According to r2SCAN, orthorhombic OsS2 in Pnnm has a volume per atom of 15.5 Å³ per atom. Experimentally, OsS2 (Pa-3) has a volume of 14.79 Å³/atom (diffraction).

At the r²SCAN+rVV10 level, rhombohedral Sc2BiS in R-3m shows a mass density of 6.34 g/cc, a formation energy ΔE_cp relative to the most competing phases of 88 meV atom⁻¹, an E_coh of 4.94 eV atom⁻¹ and a density of states at the Fermi level of 0.51 per eV per atom.

According to r²SCAN+rVV10, the (001) surface of tetragonal ZrPt6Sn in P4/mmm has a γ_surf of 2.02 J/m².

At the r²SCAN+rVV10 level, triclinic Na3LiTeO5 in P-1 shows a rigidity modulus of 46 GPa and a tensile modulus of 112 GPa.